When lanthanum copper oxytelluride (P4/nmm, No. 129) (lattice parameters set to AcCuOTe values) is calculated with r2SCAN+D3(BJ)-ATM (remark: without LO-TO splitting), the top optical phonon is 389 cm⁻¹.

We ran r2SCANh on ordered Ga₀.₅Al₀.₅N (I4̄2d, No. 122) and found that its calculated band gap is 4.1 eV.

We ran r2SCAN+rVV10 on TlCdFBr₂ (P2₁/m, No. 11) (biaxial ε∥ = +0.5%, (001) plane) and found that its lattice constant a is 7.970 Å, its lattice constant b is 4.061 Å, its lattice constant c is 8.760 Å, its density is 6.130 g/cm³, its mean distance to the nearest neighbour is 2.508 Å and its shortest distance from Br to its first shell of neighbours is 2.721 Å.

When LuScCu₂O₂Te₂ (P4mm, No. 99) is calculated with rSCAN, the calculated band gap is 0.7 eV.

We ran PET-OMat-S (machine-learned potential) on SbRuF₆ (R3̄, No. 148) (remark: without LO-TO splitting) and found that its top optical phonon is 535 cm⁻¹.

When BaCaLaNbO₆ (Cm, No. 8) is calculated with SevenNet-l3i5+D3(BJ) (machine-learned potential), the highest zone-centre vibration of the computed cell is 730.0 cm⁻¹.

When In2Ga (C2/m) is calculated with DFT (PBEsol), the density of states within about 0.2 eV of the Fermi level is 0.416 states/eV per atom.

When Fe₄Pd₃Pt (C222, No. 21) is calculated with EAM (force field), the elastic Debye temperature is 299.0 K.

When BaFCl (P4/nmm, No. 129) is calculated with PET-OMat-S (machine-learned potential), the volume is 24 Å³ per atom. When it is measured, the volume is 23.25 Å³/atom (diffraction).

When WZr₃C₄ (Amm2, No. 38) is calculated with HSE06 hybrid DFT (remark: without LO-TO splitting), the top optical phonon is 753 cm⁻¹.

We ran HSE06 hybrid DFT on CoZnSb (F4̄3m, No. 216) and found that its density of states within about 0.2 eV of the Fermi level is 0.494 states/eV per atom, its mean Fermi velocity is 8.066 10⁵ m/s, its shear modulus (Hill average) is 43.38 GPa, its Young's modulus (Hill average) is 116.2 GPa, its elastic constant C11 is 176.9 GPa and its elastic constant C12 is 92.08 GPa.

When antiperovskite La₃AlC is calculated with r2SCAN meta-GGA, the energy of formation is -0.3 eV per atom.

We ran evGW0@r2SCAN on Ca₃Sn₂PbS₆ (C2/m, No. 12) (remark: doubtful: the gap is so narrow that the bands may be crossed or inverted) and found that its calculated smallest direct gap is 0.139 eV.

When Y₂CuGa (Fm3̄m, No. 225) is calculated with RPA@r2SCAN, the energy of formation is -0.5 eV per atom.

We ran DFT-LDA on LaNi (P2₁/m, No. 11) and found that its density of states within about 0.4 eV of the Fermi level is 0.875 states/eV per atom.

When RuPdAs (P4/nmm, No. 129) is calculated with DFT (PBEsol), the lowest optical phonon at the zone centre (negative if imaginary) is -60.15 cm⁻¹.

We ran N12 on BaSrW2O8 (I-4m2) and found that its volume is 18 Å³ per atom.

We ran SG4 on ordered Sn₀.₂₅Ge₀.₅Si₀.₂₅O₂ (Cmmm, No. 65) and found that its volume is 10 Å³ per atom.

When Co2NiSi3P6 (C2) (-1.2% biaxial strain in the (010) plane) is calculated with DFT (PBEsol), the volume is 16 Å³ per atom.

When ordered Ga₀.₂₅Al₀.₇₅As₀.₇₅Sb₀.₂₅ (R3m, No. 160) is calculated with r2SCAN meta-GGA, the energy of formation is -0.5 eV per atom.

When RbCrS₂ (R3m, No. 160) (biaxial ε∥ = -1%, (101̄0) plane) is calculated with SevenNet-l3i5 (machine-learned potential), the volume is 22 Å³ per atom.

When LaZnSi (I41md) is calculated with MACE-MPA-0 (machine-learned potential) (remark: without LO-TO splitting), the top optical phonon is 296 cm⁻¹.

We ran r2SCAN+rVV10 on CdI2-type silicon disulfide ([112̄0], [0001] shear strain component = +3.6%) and found that its calculated band gap is 1.7 eV.

We ran r2SCAN+D3(BJ) on Ca₆Pd₂SbAu₃ (Immm, No. 71) and found that its volume is 23 Å³ per atom.

When high-pressure δ-vanadium(V) oxide (biaxial ε∥ = +3%, (010) plane) is calculated with PET-OMat-S (machine-learned potential), the volume is 11 Å³ per atom. Experiment gives unstrained V2O5 (Pmmn) a volume of 12.65 Å³/atom (diffraction).

We ran r2SCAN meta-GGA on RbSrCaO₆I (R3, No. 146) (remark: without LO-TO splitting) and found that its top optical phonon is 724 cm⁻¹.

We ran HISS on LaSeO3F (P21/m) and found that its calculated smallest direct gap is 6.664 eV.

We ran r2SCAN meta-GGA on Nb₄WCN₄ (P6̄m2, No. 187) and found that its energy of formation is -0.9 eV per atom.

When RaNaSF (P4/nmm) is calculated with DFT (PBEsol), the mean electron mass is 0.29 electron masses.

We ran DFT (PBEsol) on TiNbVW (F-43m) (-0.75% biaxial strain in the (001) plane) and found that its lowest optical phonon at the zone centre (negative if imaginary) is 163.7 cm⁻¹.

We ran r2SCAN meta-GGA on diniobium nitride (P6₃/mmc, No. 194) (lattice parameters set to Mo₂N values) and found that its density of states within about 0.2 eV of the Fermi level is 0.440 states/eV per atom, its Drude plasma energy (mean over directions) is 4.748 eV, its Drude plasma energy (in the basal plane) is 5.340 eV, its Drude plasma energy (along c) is 3.255 eV, its resistivity times mean free path, ρλ (mean over directions) is 11.44 10⁻¹⁶ Ω m² and its resistivity times mean free path, ρλ (in the basal plane) is 8.940 10⁻¹⁶ Ω m².

We ran DFT (PBEsol) on MnFe₂Co₃ (P2/m, No. 10) and found that its net moment is 0.7 μB per atom.